Simulation summary

Task: estimate the MACE-MPA-0 (machine-learned potential) result for MgCdHg4S2Se4 (P1) (remark: without LO-TO splitting).
Answer: highest Γ-point phonon frequency 287 cm⁻¹

Q: What does DFT-PBEsol give for InGaP2 (P3m1) (+1.5% biaxial strain in the (0001) plane, other dimensions held)?
A: The m_h* (harmonic average over directions) is 0.158 m_0, the E_strained − E_unstrained is 5.395 meV per atom and the average in-plane stress (tensile positive) is 2.457 GPa.

Task: estimate the DFT-r2SCAN result for Fe2AlB2 MAB phase (+3.6% axial strain along [100] at fixed cross-section).
Answer: magnetic moment per atom 0.6 μ_B/atom
In experiments on Fe2AlB2 (Cmmm), the net moment is 0.48 μB/atom (at 2 K, by magnetometry, on a single crystal).

Q: What does r2SCAN+D3(BJ) give for C6F4I2 (P21/c) ((001) biaxial strain, ε = -1%) (remark: doubtful)?
A: The m_h* (harmonic average over directions) is 1.814 m_0.

Q: What does DFT-r2SCAN give for In2PAs (P-4m2)?
A: The crystallographic density D_x is 5.144 g/cm³, the mean nearest-neighbour distance is 2.594 Å, the length of lattice vector a is 4.249 Å, the lattice constant c is 12.00 Å and the ⟨d⟩ from the In site to its 4 NNs is 2.601 Å.

Task: estimate the DFT-r2SCAN result for ZrTi4Ir (C2/m) ((001) biaxial strain, ε = +0.75%).
Answer: cell volume per atom 17 Å³/atom

Task: estimate the DFT-PBEsol result for In2Al4N3As3 (P3m1).
Answer: cell volume per atom 18 Å³/atom

Q: What does GFN1-xTB (tight binding) give for AgCuAuI2Br2 (Ama2)?
A: The cell volume per atom is 32 Å³/atom.

Q: What does DFT-PBEsol give for ordered Sc0.2In0.6Al0.2N (Imm2) ((001) biaxial strain, ε = +2%)?
A: The cell volume per atom is 14 Å³/atom.

Task: estimate the DFT-HSE06 result for Sc2Al3SiGe (P-1) ((001) biaxial strain, ε = +1.5%).
Answer: theoretical band gap 0.0 eV

Q: What does DFT-r2SCAN give for TiV3W8 (P-4m2)?
A: The cell volume per atom is 17 Å³/atom.

Task: estimate the PBE+U result for MnZr3O4F6 (Fm-3m).
Answer: length of lattice vector a 10.86 Å